First-principles data

Cu2ZnSi0.5Sn0.5S4 (Pmn21, orthorhombic), statistically disordered mixed crystal; DFT-HSE06; computed VBM–CBM gap: 1.76 eV; vs expt.: undoped Cu2ZnSi0.5Sn0.5S4 (alloy, I-4): band gap = 1.7 eV (optical gap)
Bi2NiO6 (P42/mnm); r2SCAN+U; computed VBM–CBM gap: 0.11 eV
In0.1Sc0.9TaO4 (P2/c), random alloy; DFT-HSE06; computed VBM–CBM gap: 5.79 eV
V2P5O16 (P2/c); DFT-r2SCAN; computed VBM–CBM gap: 0.00 eV
Y0.967Ru0.033N (Fm-3m, cubic), statistically disordered mixed crystal; DFT-HSE06; computed VBM–CBM gap: 0.84 eV
Sr4Hf0.714Ti2.286O10 (I4/mmm, tetragonal), statistically disordered mixed crystal; DFT-HSE06; computed VBM–CBM gap: 3.58 eV
SrSi0.75Ge0.25O3 (C2/c, monoclinic), statistically disordered mixed crystal; DFT-HSE06; computed VBM–CBM gap: 5.93 eV
Cd0.625Zn0.375GeP2 (I-42d, tetragonal), statistically disordered mixed crystal; DFT-HSE06; computed VBM–CBM gap: 1.82 eV
ZnTe0.244Se0.756 (F-43m, cubic), statistically disordered mixed crystal; DFT-HSE06; computed VBM–CBM gap: 2.23 eV
Cu2CdSiSeS3 (Pmn21, orthorhombic), statistically disordered mixed crystal; DFT-HSE06; computed VBM–CBM gap: 2.13 eV
In2Cu2O5 (Pna21, orthorhombic); DFT-r2SCAN; computed VBM–CBM gap: 1.06 eV
niobium oxytrifluoride (Aem2, orthorhombic); r2SCAN+rVV10; computed VBM–CBM gap: 3.36 eV
Y0.5Sc1.5Si2O7 (C2/m, monoclinic), statistically disordered mixed crystal; DFT-HSE06; computed VBM–CBM gap: 6.41 eV
ScV0.75P0.25O4 (I41/amd, tetragonal), statistically disordered mixed crystal; DFT-HSE06; computed VBM–CBM gap: 4.35 eV
Cu0.75Ag2.25PSe4 (Pmn21, orthorhombic), statistically disordered mixed crystal; DFT-HSE06; computed VBM–CBM gap: 1.34 eV
ZnO0.969S0.031 (F-43m, cubic), statistically disordered mixed crystal; DFT-HSE06; computed VBM–CBM gap: 2.35 eV
Ga1.875Dy0.125O3 (C2/m), random alloy; DFT-HSE06 (remark: 4f levels left out); computed VBM–CBM gap: 4.14 eV
V2Te (P4/nmm, tetragonal); r2SCAN+rVV10; computed VBM–CBM gap: 0.00 eV
AgGa0.233Al0.767O2 (R-3m), random alloy; DFT-HSE06; computed VBM–CBM gap: 2.64 eV
IrSbS0.75Te0.25 (P213), random alloy; DFT-HSE06; computed VBM–CBM gap: 1.90 eV
Cu2Zn0.125Mg0.875SiS4 (Pmn21), random alloy; DFT-HSE06; computed VBM–CBM gap: 2.98 eV
Cu0.25Ag0.75GaS2 (I-42d, tetragonal), statistically disordered mixed crystal; DFT-HSE06; computed VBM–CBM gap: 2.11 eV
WSSe (P63/mmc, hexagonal), statistically disordered mixed crystal; DFT-HSE06; computed VBM–CBM gap: 1.54 eV; vs expt.: WSSe (P3m1): optical gap = 1.84 eV (film, 1 layer, photoluminescence band centre)
Pb0.622Zn0.378Se (Fm-3m), random alloy; DFT-HSE06 (remark: The cell didn't keep the structure that is given, since its atoms moved up to 1.2 Å from their sites, so its values are those of a distorted form); computed VBM–CBM gap: 1.72 eV
Cu0.25Ag0.75AlSe2 (I-42d, tetragonal), statistically disordered mixed crystal; DFT-HSE06; computed VBM–CBM gap: 2.21 eV
Ce3B2N4 (Immm, orthorhombic); DFT-r2SCAN; computed VBM–CBM gap: 0.00 eV
ZnTi0.125Ge0.875O3 (R-3, rhombohedral), statistically disordered mixed crystal; DFT-HSE06; computed VBM–CBM gap: 4.58 eV
gadolinium cuprate (Cmce, orthorhombic); DFT-r2SCAN; computed VBM–CBM gap: 0.52 eV; vs expt.: Gd2CuO4 (I4/mmm): band gap = 1.41 eV (powder, diffuse reflectance)
Ti0.256Zr0.744S2 (P-3m1), random alloy; DFT-HSE06; computed VBM–CBM gap: 1.38 eV
Be0.25Mn0.75Se (F-43m, cubic), statistically disordered mixed crystal; DFT-HSE06; computed VBM–CBM gap: 3.09 eV
As2Te1.111Se1.889 (C2/m, monoclinic), statistically disordered mixed crystal; DFT-HSE06; computed VBM–CBM gap: 0.92 eV
HfS1.487O0.513 (P-3m1, trigonal), statistically disordered mixed crystal; DFT-HSE06; computed VBM–CBM gap: 2.44 eV